{"formula": "hexagonal MnAu5", "sg": "P-62m", "xc": "vdW-DF-cx", "E_form [eV/atom]": -0.01}
{"formula": "tetragonal ordered Hf0.5Zr1.5Zn", "sg": "P4mm", "xc": "r²SCAN", "volume [Å³/atom]": 20.2}
{"formula": "trigonal Rh2CuAl3", "sg": "P3m1", "xc": "PET-MAD-S 1.6 (machine-learned potential)", "E_form [eV/atom]": -0.29}
{"formula": "hexagonal Ti4CuAlN2", "sg": "P-6m2", "xc": "GGA-PBEsol", "remark": "doubtful: two programs disagree under PBEsol", "G_H [GPa]": 63.45, "E_Hill [GPa]": 169.0, "isotropic Poisson ratio (VRH)": 0.332, "longitudinal acoustic velocity (polycrystalline average) [km s⁻¹]": 6.995, "polycrystalline shear wave velocity [km s⁻¹]": 3.511, "θ_D from the mean sound velocity [K]": 505.1}
{"formula": "Li2ThBr6", "sg": "P-31m", "xc": "HSE06+D3(BJ)", "volume [Å³/atom]": 27.9}
{"formula": "monoclinic silica (SiO2)", "sg": "P21/c", "case": "+0.75% equibiaxial strain in (100)", "expt.": "unstrained SiO2 (P3121): volume = 12.58 Å³/atom (diffraction)", "xc": "non-SCC DFTB (tight binding)", "volume [Å³/atom]": 13.6}
{"formula": "Zr2WS6", "sg": "C2/m", "xc": "HSE", "remark": "doubtful: it includes the strain energy of another functional's geometry", "E_form [eV/atom]": -1.23}
{"formula": "cubic Hf4O", "sg": "Pm-3m", "xc": "r²SCAN", "remark": "without LO-TO splitting", "ω_max(Γ) [cm⁻¹]": 442}
{"formula": "CsRbLi2Mg2O4", "sg": "Cm", "xc": "PBEsol+D3", "remark": "doubtful: it includes the strain energy of another functional's geometry", "ΔE_mix vs. C2/m CsLiMgO2 and C2/m RbLiMgO2 [meV atom⁻¹]": 3.854}
{"formula": "tetragonal YZrNb2Ge2", "sg": "P4mm", "xc": "PET-MAD-S 1.6 (machine-learned potential)", "E_form [eV/atom]": -0.72}
{"formula": "tetragonal YInAl2N4", "sg": "I-4", "case": "under biaxial strain of +4.5% in the (001) plane, other dimensions fixed", "xc": "B3PW91", "calculated E_g^dir [eV]": 3.065, "strain energy [meV atom⁻¹]": 54.62, "avg. in-plane stress (+ = tension) [GPa]": 13.66}
{"formula": "tetragonal Sr2MnSnO6", "sg": "I4/m", "case": "+1.2% equibiaxial strain in (001)", "xc": "r2SCAN+rVV10", "total magnetic moment per atom [μ_B/atom]": 0.30}